Calculated properties

According to optB88-vdW, a neutral rhenium-on-iridium antisite defect (Re_Ir) in rhombohedral Ti₄NbReIr₂ (R3̄m) (32-atom supercell) has a density of states within about 0.4 eV of the Fermi energy of 0.688 states/eV per atom.

At the HSE06@PBE level, a sheet of β-GaSe (P63/mmc) (4 layers) shows a computed minimum direct band gap of 1.844 eV. When bulk GaSe (P63/mmc) is measured, the smallest direct gap is 1.97 eV (powder, diffuse reflectance).

At the PBEsol level, potassium incorporated on the barium sublattice (K_Ba) in cubic BaH₂ (Fm3̄m) (site fraction 1/16) shows a ΔE_sub of 3.0 eV.

According to GFN1-xTB (tight binding), trigonal Al₅GaP₃As₃ (P31m) has an atomic volume of 22 Å³ per atom.

According to PET-MAD-S 1.6 (machine-learned potential), an orthorhombic MoGeSi(100) slab (Cmmm) (7.0 Å thin film) has a surface energy σ of 1.8 J m-2.

According to MACE-MPA-0 (machine-learned potential), a neutral lithium vacancy defect (Vac_Li) (site 2 of 4) in trigonal NaLiS₂ (P3m1) (48 atoms per supercell, pure elements as reference) has an E_form of 1.9 eV.

According to PBE, a 2D sheet of Sb₄S₃Te₃ has an a-axis length of 4.089 Å, a b lattice parameter of 7.282 Å and a height difference Δz between the highest and lowest atoms of 7.246 Å.

At the RPBE level, a neutral hafnium vacancy defect (Vac_Hf) in hexagonal HfMoN₂ (P6̄m2) (32 atoms per supercell, pure elements as reference) (remark: doubtful: it includes the strain energy of another functional's geometry) shows an E_form of 2.5 eV.

According to r2SCAN, a neutral gallium vacancy defect (Vac_Ga) in rhombohedral GaS (R3̄m) (+2.4% biaxial (0001) strain, 64-atom supercell, S-rich conditions) (remark: doubtful: it includes the strain energy of another functional's geometry) has an E_form of 1.2 eV.

At the PET-OMat-S (machine-learned potential) level, gallium incorporated on the beryllium sublattice (Ga_Be) in hexagonal BeF₂ (P6₂22) (site fraction 1/9) shows a ΔE_sub of 4.6 eV.

At the LDA level, a neutral Se vacancy (next to 3 Ti) in TiSnS2Se2 (P3m1) (24-atom cell) shows a net spin magnetisation per cell of 1.988 Bohr magnetons and a largest single-site spin moment (m_max) of 0.667 Bohr magnetons.

At the PBEsol level, selenium incorporated on the bromine sublattice (Se_Br) in trigonal LiCrPBr (P3m1) (site fraction 1/9) shows a ΔE_sub of 0.5 eV.